Simulation summary

beta-SbO2 in #15
functional: DFT-PBEsol
volume: 12.8 Å^3/atom
experimental value: volume 12.66 Å³/atom (diffraction)

U4ReOsAl6 in #164
functional: mBEEF
remark: doubtful
volume: 17.5 Å^3/atom

ZrBrCl, neutral Br-on-Cl antisite defect in a sheet, 36-atom simulation cell
functional: DFT-PBEsol
conduction band minimum below the vacuum level: 3.88 eV

Fe5Co6Ge in #71, neutral missing Fe atom (site 1 of 3), 24-atom simulation cell
functional: DFT (r2SCAN)
density of states N(E) averaged over approximately E_F ± 0.4 eV: 0.412 states/eV per atom
spin polarization around the Fermi energy: -19.72 %
cell spin magnetic moment: 44.31 Bohr magnetons
largest local magnetic moment (spin contribution): 3.052 Bohr magnetons

Zr6BSb2 in #189
functional: TM
density of states N(E) averaged over approximately E_F ± 0.4 eV: 0.476 states/eV per atom

YWO4 in #15, neutral missing O atom (3-fold site), 24-site supercell, all Δμ = 0 relative to the elemental phases
functional: DFT (r2SCAN)
ΔE_f: 5.38 eV

Mg15Mn in #187, neutral missing Mg atom (site 2 of 5), 48-atom simulation cell, Mg-rich chemical potentials
functional: DFT-PBEsol
ΔE_f: 0.76 eV

VMoMnFeAl in R3m, (11-20) surface, 6.1 Å film
functional: DFT (r2SCAN)
average distance from each atom to its closest neighbor: 2.382 Å
extent of the slab's atomic coordinates along the surface normal: 4.469 Å
shortest nearest-neighbor distance: 2.318 Å